Cs2MgSn3Se8 [P212121] was studied in r2SCAN+D3, where its unit-cell edge length a equals 7.945 Å, its lattice constant b equals 12.740 Å and its unit cell dimension c equals 18.534 Å. As measured, Cs2MgSn3Se8 (P212121) has a = 7.905, b = 12.766, c = 18.474 Å (293 K, diffraction, on the paper's own axes).

stannite Cu2ZnSnSe4 was studied in r2SCANh, where its unit-cell edge length a equals 5.678 Å and its unit cell dimension c equals 11.429 Å. Experiment gives it a = 5.692 Å (polycrystal, powder X-ray diffraction).

Zn2MoO4(TeO3) [P21] was studied in DFT (PBEsol), where its unit-cell edge length a equals 5.150 Å, its lattice constant b equals 8.486 Å, its unit cell dimension c equals 7.224 Å and its interaxial angle β equals 100.27 °.

Within BLYP, K2WO4 [C2/m] is found to have a unit-cell edge length a of 12.656 Å, a lattice constant b of 6.365 Å, a unit cell dimension c of 7.764 Å and an interaxial angle β of 116.34 °. Experiment gives K2WO4 (C2/m) a = 12.39, b = 6.105, c = 7.56 Å (crystal structure determination, on the paper's own axes).

fluorite CdF2 [No. 225] was studied in rVV10, where its unit-cell edge length a equals 5.459 Å. In the lab, CdF2 (Fm-3m) shows a = 5.39 Å (cF12).

Pb2MnO4 [No. 114] was studied in DFT-LDA, where its unit-cell edge length a equals 12.561 Å and its unit cell dimension c equals 5.061 Å. In experiments on Pb2MnO4 (P-421c), a = 12.773, c = 5.142 Å (diffraction).

Within DFT (PBEsol), 3R-CuGaO2 is found to have a unit-cell edge length a of 2.971 Å and a unit cell dimension c of 17.110 Å. Experiment gives it a = 2.98, c = 17.1 Å (delafossite).

aragonite CaCO3 was studied in r2SCAN+rVV10, where its unit-cell edge length a equals 5.644 Å, its lattice constant b equals 4.940 Å and its unit cell dimension c equals 7.907 Å. In experiments on it, a = 4.96, b = 7.964, c = 5.742 Å (aragonite, single crystal, 300 K, Pmcn setting, single-crystal XRD, on the paper's own axes).

B1 KF was studied in MS2, where its unit-cell edge length a equals 5.331 Å. When it is measured, a = 5.351 Å (rock salt).

Within DFT-LDA, dimorphite (As4S3) [Pnma] is found to have a unit-cell edge length a of 8.682 Å, a lattice constant b of 7.683 Å and a unit cell dimension c of 9.800 Å. In the lab, it shows a = 11.21, b = 9.9, c = 6.58 Å (diffraction, on the paper's own axes).

Within rev-vdW-DF2, pyrite FeS2 [No. 205] is found to have a unit-cell edge length a of 5.387 Å. In the lab, it shows a = 5.418 Å (pyrite).

Within RPBE, NdAlO3 [R-3c] is found to have a unit-cell edge length a of 5.429 Å and a unit cell dimension c of 13.126 Å. As measured, it has a = 5.339, c = 12.996 Å (diffraction).

Within DFT (PBEsol), cristobalite-like BPO4 is found to have a unit-cell edge length a of 4.376 Å and a unit cell dimension c of 6.668 Å. Measurements on it find a = 4.341, c = 6.653 Å (H0_7).

wurtzite CdSe [No. 186] was studied in optB88-vdW, where its unit-cell edge length a equals 4.363 Å and its unit cell dimension c equals 7.136 Å. Experimentally, CdSe (P63mc) has a = 6.05 Å.

matlockite-type BaClF [No. 129] was studied in optB86b-vdW, where its unit-cell edge length a equals 4.369 Å and its unit cell dimension c equals 7.218 Å. Experiment gives BaClF (P4/nmm) a = 4.391 Å (PbFCl type).

Within LAK, Cs2AgBiCl6 double perovskite is found to have a unit-cell edge length a of 10.908 Å. In experiments on it, a = 10.751 Å (single crystal, 293 K, single-crystal X-ray diffraction).